First-principles data

rVV10 gives orthorhombic Nb3CN2 (Immm) (+1.5% shear strain between [010] and [001]) a calculated Eg of 0.00 eV. PET-OMat-S (machine-learned potential) predicts that CaRhCoP2 (I-4m2) (at 16 GPa) has a volume of 13.6 A^3/atom. PET-OMat-S (machine-learned potential) predicts that TiBiO3 (Pm-3m) has a GH of 57.75 GPa, an E_VRH of 156.5 GPa, a C11 of 286.1 GPa, a C12 of 126.0 GPa, a C44 of 46.32 GPa and a Poisson's ratio (Voigt–Reuss–Hill average) of 0.355. DFT (r2SCAN) predicts that trigonal Hf6NO (P-3) (+1% biaxial strain in the (0001) plane) has a strain along the (0001) plane normal of -0.698 %. rMS-RPBEl gives tetragonal TiWN (P4/nmm) an enthalpy of formation of -0.91 eV/atom. r²SCAN+rVV10 gives tetragonal K2LiScBr6 (I4/m) (+1.5% biaxial strain in the (001) plane, other dimensions held) a calculated smallest direct gap of 3.548 eV. hybrid DFT (HSE06) gives tetragonal K5PtAuO2 (P4/mmm) (remark: doubtful: it includes the strain energy of another functional's geometry) an enthalpy of formation of -0.76 eV/atom. r²SCAN+D3(BJ) predicts that 3R-TaS2 (R3m) (+0.5% uniaxial strain along [1-100]) has a volume of 19.5 A^3/atom. As measured, unstrained TaS2 (Fmm2) has a volume of 35.06 Å³/atom (diffraction).